Computed values

GaB₃P₄ (P4̄3m, cubic) by DFT-PBE → lattice constant a 4.798 Å, mass per unit volume 3.399 g/cm3, mean nearest-neighbor separation 2.057 Å
TiGe2O6 (C222) by PET-OMat-S (machine-learned potential) (remark: without LO-TO splitting) → highest phonon wavenumber at q = 0 (without LO–TO splitting) 978 cm-1
CdSiNSb (P3m1, trigonal), at 0.5 gigapascals by LAK → cell volume per atom 22 Å³/atom
LaFeO₃ (Pm3̄m, cubic), at 20 gigapascals by PET-OMat-S (machine-learned potential) → cell volume per atom 11 Å³/atom; vs experiment: LaFeO3 (Pnma) at ambient pressure: volume = 12.14 Å³/atom (275 K, diffraction)
SnPbO₂ (P4mm, tetragonal), -4.5% (001) biaxial strain, out-of-plane dimension fixed by PBE+D3(BJ) → energy difference ΔE with respect to the unstrained lattice 45.06 meV atom⁻¹, average in-plane stress (σxx + σyy)/2 (tensile > 0) -9.228 GPa
Cs2Sn2Br3I3 (Pmmm), +1.5% biaxial strain in the (001) plane, other dimensions held by MACE-MPA-0+D3(BJ) (machine-learned potential) → energy difference ΔE with respect to the unstrained lattice 3.186 meV atom⁻¹, average in-plane stress (σxx + σyy)/2 (tensile > 0) 0.755 GPa
CaOsO3 (I4/mcm), +2.25% uniaxial strain along [110] by DFT-PBE → lattice constant a 5.659 Å, c 7.611 Å, mass per unit volume 7.588 g/cm3, mean nearest-neighbor separation 2.069 Å, shortest Ca–neighbor distance in the first coordination shell 2.378 Å, maximum first-shell Ca–neighbour separation r_max 2.378 Å
FeCoPd (P3m1, trigonal), uniaxial [0001] strain of +1% by AM05 → near-Fermi-level density of states (DOS, window half-width ≈ 0.2 eV) 1.224 states/eV per atom, mean Fermi speed 2.370 10⁵ m/s, spin polarisation near the Fermi level -72.31 %, max. atomic spin moment ms 2.689 μB